DFT results

With r2SCAN+SOC, we obtain for tetragonal CaIrGe3 (I4mm) a N(E) within ~0.2 eV of EF of 0.342 states/eV per atom.
With vdW-DF3-opt1, we obtain for trigonal TaHf2S2Se4 (P3m1) a N(E) within ~0.2 eV of EF of 0.325 states/eV per atom.
With r2SCAN+D3(BJ), we obtain for monoclinic Hf3Se4Te2 (C2/m) (-3% biaxial strain in the (100) plane) a N(E) within ~0.2 eV of EF of 0.108 states/eV per atom, a total energy per atom referenced to zero strain of 12.20 meV atom⁻¹ and an avg. in-plane stress (+ = tension) of -2.227 GPa.
With WC, we obtain for cubic NbCoCu4 (F-43m) a N(E) within ~0.2 eV of EF of 0.427 states/eV per atom.
Calculations on orthorhombic HfRhPt (Imm2) (on the lattice of TaRhPt) with r2SCAN yield a N(E) within ~0.2 eV of EF of 0.678 states/eV per atom, a ⟨vF⟩ of 3.946 10⁵ m/s, an unscreened plasma energy averaged over polarisation directions of 4.918 eV and a direction-averaged ρλ of 11.09 10⁻¹⁶ Ω m².
Calculations on tetragonal TiRu2P2 (I4/mmm) with r2SCAN yield a N(E) within ~0.2 eV of EF of 0.502 states/eV per atom, an unscreened plasma energy averaged over polarisation directions of 4.371 eV, a basal-plane Drude plasma energy ħω_p of 3.853 eV, an ωp ∥ c of 5.255 eV, a direction-averaged ρλ of 12.51 10⁻¹⁶ Ω m² and a resistivity–mean free path product in the basal plane of 15.05 10⁻¹⁶ Ω m².
With r2SCAN+SOC, we obtain for trigonal TaMo2SiC4 (P3m1) a N(E) within ~0.2 eV of EF of 0.248 states/eV per atom.
With HSE12s, we obtain for L10 FePt (+3% uniaxial strain along [100], other dimensions held) a N(E) within ~0.2 eV of EF of 0.325 states/eV per atom, a spin polarization P close to the Fermi level of -43.23 %, a highest spin moment of any atom of 3.653 Bohr magnetons, a total energy per atom referenced to zero strain of 10.08 meV atom⁻¹ and a uniaxial normal stress (compression negative) of 6.841 GPa. Experiment gives FePt (P4/mmm) an ordered moment of 2.8 μB (for Fe, by neutron diffraction, on a bulk sample).
With PBEsol, we obtain for cubic Pd7Cu (Fm-3m) (remark: doubtful) a N(E) within ~0.2 eV of EF of 1.498 states/eV per atom.
With PBEsol, we obtain for hexagonal YZrNi4Al2 (P-6m2) a N(E) within ~0.2 eV of EF of 0.718 states/eV per atom, a Hill-averaged shear modulus GH of 53.42 GPa, an isotropic Young's modulus in the Voigt–Reuss–Hill (VRH) scheme of 140.7 GPa, an elastic stiffness coefficient c11 of 219.6 GPa, an elastic stiffness coefficient c12 of 105.3 GPa and an elastic stiffness coefficient c13 of 84.78 GPa.
Calculations on monoclinic MoAlOCl4 (C2) (on the lattice of MoTlOCl4) with rVV10 yield a N(E) within ~0.2 eV of EF of 0.087 states/eV per atom, a spin polarization P close to the Fermi level of 99.59 % and a highest spin moment of any atom of 1.849 Bohr magnetons.
With r2SCAN, we obtain for rhombohedral Ti2B (R-3m) a N(E) within ~0.2 eV of EF of 0.801 states/eV per atom and a ⟨vF⟩ of 2.639 10⁵ m/s.
With PBEsol, we obtain for Mo3NbN4 (I4/mmm) a N(E) within ~0.2 eV of EF of 0.673 states/eV per atom.
With LDA, we obtain for tetragonal Sc4ZrO4 (I4/m) (on the lattice of Sc4ZrN4) a N(E) within ~0.2 eV of EF of 0.528 states/eV per atom.
With OFR2, we obtain for cubic MgTiAuPt (F-43m) a N(E) within ~0.2 eV of EF of 0.724 states/eV per atom and a ⟨vF⟩ of 4.385 10⁵ m/s.
Calculations on tetragonal Mg2ScZrAu2In2 (P-4m2) with vdW-DF3-opt1 yield a N(E) within ~0.2 eV of EF of 0.358 states/eV per atom.
Calculations on tetragonal Pt4GaSn (P4/mmm) with LAK (remark: doubtful) yield a N(E) within ~0.2 eV of EF of 0.351 states/eV per atom.
With r2SCAN, we obtain for orthorhombic Mn2RhB2 (Cmmm) (+1.5% shear strain between [010] and [001]) a N(E) within ~0.2 eV of EF of 0.370 states/eV per atom, a spin polarization P close to the Fermi level of 23.70 %, a highest spin moment of any atom of 3.094 Bohr magnetons, a total energy per atom referenced to zero strain of 1.123 meV atom⁻¹ and a shear stress of 2.394 GPa.
Calculations on cubic Mn6AlGaN2 (Fm-3m) with rMS-RPBEl yield a N(E) within ~0.2 eV of EF of 0.585 states/eV per atom, a spin polarization P close to the Fermi level of -50.86 % and a highest spin moment of any atom of 3.077 Bohr magnetons.
Calculations on RuRh4Al5 (P4/mmm) with r2SCAN+rVV10 yield a N(E) within ~0.2 eV of EF of 0.219 states/eV per atom.
Calculations on orthorhombic MnFeB2 (Imm2) with HSE06 (remark: doubtful: a missing or small moment may come from starting with too little spin, or none) yield a N(E) within ~0.2 eV of EF of 0.170 states/eV per atom and a ⟨vF⟩ of 5.056 10⁵ m/s.
Calculations on InAlSe2Te (Cm) with rVV10 yield a N(E) within ~0.2 eV of EF of 0.105 states/eV per atom.
Calculations on tetragonal TaAu (P4/mmm) with MS0 yield a N(E) within ~0.2 eV of EF of 0.618 states/eV per atom and a ⟨vF⟩ of 6.695 10⁵ m/s.
With PBEsol, we obtain for cubic Ti3Ir (Fm-3m) a N(E) within ~0.2 eV of EF of 1.481 states/eV per atom, a ⟨vF⟩ of 3.209 10⁵ m/s, a Hill-averaged shear modulus GH of 67.08 GPa, an isotropic Young's modulus in the Voigt–Reuss–Hill (VRH) scheme of 179.4 GPa, an elastic stiffness coefficient c11 of 265.9 GPa and an elastic stiffness coefficient c12 of 142.4 GPa.